formula	space group	case	functional	remark	result	lab value
TaCoGe	F-43m, No. 216	-	HSE	-	calculated band gap 1.8 eV	-
Heusler Pd2ZrAl	Fm-3m	(331) surface	r²SCAN	-	surface formation energy 1.7 J m⁻²	-
BaPtCd(101)	Pnma, No. 62	-	GGA-PBE	-	vacuum work function 2.3 eV	-
BaBe3O4	P-62c, No. 190	-	r²SCAN+rVV10	-	average volume per atom 11 A^3/atom	-
single hole in the rutile polymorph of SnO2 subjected to −0.8% and 0% strains	-	-	PBEsol with a tuned U	-	polaron binding energy 0.142 eV; activation energy for hopping 0.392 eV; vertical (optical) detrapping energy 1.51 eV	-
lanthanum ditelluride	I4/mmm, No. 139	-	GGA-PBE	-	average volume per atom 37 A^3/atom	LaTe2 (P4/nmm): volume 31.74 Å³/atom (diffraction)
ThCr2Si2-type TlCo2S2	I4/mmm	-	r²SCAN	-	largest site-resolved magnetic moment 2.17 μB; magnetization 0.00 T; Fermi-level spin polarization magnitude 0.0 %; ferromagnetic stabilization energy relative to the lowest competing magnetic order -8 meV per magnetic atom	ordered moment 0.82 μB (for Co, saturated moment per Co), net moment 0.328 μB/atom (from the saturation magnetisation)
cadmium thioindate(100)	I-4, No. 82	-	r²SCAN+rVV10	-	ionisation energy I at the semilocal level 7.29 eV; semilocal EA 5.29 eV	-
Sc3PbH	Pm-3m	(100) surface	r²SCAN+rVV10	-	surface formation energy 1.2 J m⁻²	-
AgCuAl2Te4	I-42m, No. 121	-	HSE06+D3	-	formation energy per atom -0.4 eV per atom	-
ScIrGa3	Pm-3m	-	r²SCAN	-	net spin moment 0.0 μB/atom	-
Tl2MgS2(0001)	P-3m1, No. 164	-	r²SCAN+rVV10	-	surface formation energy 0.2 J m⁻²	-
CuScSe2	P3m1	(01-12) surface	r²SCAN+rVV10	-	ionisation energy I at the semilocal level 4.98 eV; semilocal EA 4.15 eV	-
Mg2Rh2PdSn4	P3m1	-	r²SCAN	-	formation energy per atom -0.5 eV per atom	-
CsZrF5	C2/c, No. 15	element: F, temperature: 800, vacancies: 0	PET-MAD, by classical dynamics	an upper limit, from simulated cells that differ widely	log10 of the F tracer diffusivity D* (or its upper limit) from 800 K MD simulations of the pristine crystal with a universal ML force field -6.58 cm²/s	-
Zr2TlPbP	P3m1, No. 156	-	r²SCAN+rVV10	-	formation energy per atom -0.6 eV per atom	-
MgPt2Si	P6_3/mmc, No. 194	-	r²SCAN	-	formation energy per atom -0.8 eV per atom	-
HfV2(301)	I4_1/amd, No. 141	-	r²SCAN	-	surface formation energy 2.2 J m⁻²	-
H|Si5|H at +0.5% strain with 17×10¹² electrons per cm²	-	-	r²SCAN	-	Stark shift of the band gap -58 meV	-
MnAlSi	Fdd2, No. 43	interstitial hydrogen atom (H_i)	r²SCAN	-	binding energy for single-H insertion -1.29 eV; V(host + one H atom) − V(host) 2.9 Å3; M_tot(host cell + one H atom) − M_tot(host cell) 1 μB	-
ScRh6P4	P-6	(20-21) surface	RPBE	-	energy of carbon adsorption with the revised Perdew–Burke–Ernzerhof (RPBE) functional 2.51 eV; energy of oxygen adsorption with the revised Perdew–Burke–Ernzerhof (RPBE) functional -0.34 eV; carbon adsorption energy minus oxygen adsorption energy calculated with the RPBE functional 2.85 eV	-
Ca3La8N9H2	C2/m, No. 12	-	r²SCAN+rVV10	-	average volume per atom 18 A^3/atom	-
Tb2ThAl6	P-3m1, No. 164	-	r²SCAN	-	formation energy per atom -0.5 eV per atom	-
scandium tellurate	P321, No. 150	-	NEVPT2	-	vertical excitation energy to the ⁴T2 state of Cr(III) 1.93 eV; Cr³⁺ ⁴T1(F) band energy 2.93 eV	-
Tl2Pt2O7	Fd-3m	-	r²SCAN+rVV10	-	average volume per atom 12 A^3/atom	-
NaNbB2O6	Cc, No. 9	-	r²SCAN	-	self-trapping energy of the electron polaron 0.71 eV; electron polaron level below the CBM 1.76 eV; depth of the small electron polaron state localised on niobium 1.76 eV	-
threefold-coordinated oxygen vacancy adjacent to Sc in HfO2 at Δμ(O) = −2.8 eV	-	-	HSE	Fermi level 2 eV below the conduction edge	formation energy 2.45 eV	-
ScZrN2	R-3m, No. 166	-	r²SCAN	-	net spin moment 0.0 μB/atom	-
TbRh2Si2	I4/mmm	-	r²SCAN	-	average volume per atom 16 A^3/atom	volume 16.22 Å³/atom (diffraction)
NaGa2F7	C2, No. 5	-	r²SCAN	-	formation energy per atom -2.9 eV per atom	-
TiN: the TiN(001) surface with 1 N, 1 Si and 1 Ti added, structure db3aab	-	-	PBEsol	-	energy relative to the starting structure -0.31 eV	-
germanium containing 10^20.35 gallium atoms per cm³ and grown at 550 °C	-	-	HSE (25% exact exchange in Si, 33% in Ge) defect energies in mass action	-	log10 of the hole concentration in cm⁻³ 20.35	-